Computed values

Cd-Pd-Ga-Sn compound Cd3PdGa3Sn2 in No. 189 by PET-MAD-S 1.6 (machine-learned potential) → ΔHf 0.0 eV atom⁻¹
C12H12N2Te2 in P-1, +3% uniaxial strain along [001] by PET-OMAD-S+D3(BJ) (machine-learned potential) → volume 11 Å³ per atom [observed: unstrained C12H12N2Te2 (P-1): volume = 11.63 Å³/atom (93 K, diffraction)]